Calculated properties

Within PET-OMat-S+D3(BJ) (machine-learned potential), HfSn4S6Se4 (P3m1) ((0001) plane strained biaxially by +1.5%) is found to have a strain-induced change in total energy of 4.376 meV atom⁻¹ and an avg. in-plane stress (+ = tension) of 1.906 GPa.

Within DFT (r2SCAN), Y3PdAg2 (P4/mmm) (on the lattice of Y3PdZn2) is found to have an electronic density of states near the Fermi level (within about 0.2 eV) of 0.669 states/eV per atom.

Ag3PSe4 (Pmn21) was studied in hybrid DFT (HSE06), where its mean atomic volume equals 25.3 A^3/atom.

Within r²SCAN+D3(BJ)-ATM, CAsO3 (R-3m) is found to have a mean atomic volume of 11.3 A^3/atom.

BCl3 (P63/m) was studied in r²SCAN+D3(BJ)-ATM, where its mean atomic volume equals 25.8 A^3/atom. Measurements on BCl3 (P63/m) find a volume of 26.21 Å³/atom (diffraction).

BaPt4Au (P-6m2) was studied in RPA@r²SCAN, where its energy of mixing ΔE_mix (reference states: BaPt5 and BaAu5, both in space group P6/mmm) equals -16.82 meV atom⁻¹.

B2 RhAl (Pm-3m) (+2% biaxial strain in the (111) plane, other dimensions held) was studied in PET-OMat-S (machine-learned potential), where its lowest optical-branch frequency at the BZ center (negative for an imaginary mode) equals 237.8 1/cm.

Within DFT (r2SCAN), YNiHgGe2 (I-4m2) is found to have a lattice constant a of 4.138 Å, a c of 10.86 Å, a density of 8.816 g/cm³, a ⟨d_NN⟩ of 2.625 Å, a shortest Hg–neighbor distance in the first coordination shell of 2.557 Å and a longest Hg bond length in the first coordination shell of 2.557 Å.

Within hybrid DFT (HSE06), Ba2MnZn2As2O2 (I4/mmm) is found to have a magnetization M of 0.55 μB/atom.

Within DFT (r2SCAN), Mg3Ti3In2 (Amm2) (remark: doubtful: it includes the strain energy of another functional's geometry) is found to have a heat of formation of -0.08 eV atom⁻¹.

Within SCAN, YAgCuIn (F-43m) is found to have an electronic density of states near the Fermi level (within about 0.2 eV) of 0.319 states/eV per atom and an average band velocity magnitude at E_F of 7.655 10⁵ m/s.

Within rVV10, AgLaPt (P4/nmm) is found to have an electronic density of states near the Fermi level (within about 0.2 eV) of 0.462 states/eV per atom.

Within DFT-PBEsol, K2RhO2F (P-3m1) is found to have a heat of formation of -1.61 eV atom⁻¹.

Ca2PdZn2 (Immm) was studied in vdW-DF-cx, where its electronic density of states near the Fermi level (within about 0.2 eV) equals 0.567 states/eV per atom.

Within DFT (r2SCAN), AgCuGa2Te3S (Cm) (+3% biaxial strain in the (001) plane) is found to have a mean atomic volume of 27.0 A^3/atom.

TaNbAsP (Pmm2) ((001) plane strained biaxially by -2%) was studied in DFT (LDA), where its electronic density of states near the Fermi level (within about 0.2 eV) equals 0.141 states/eV per atom.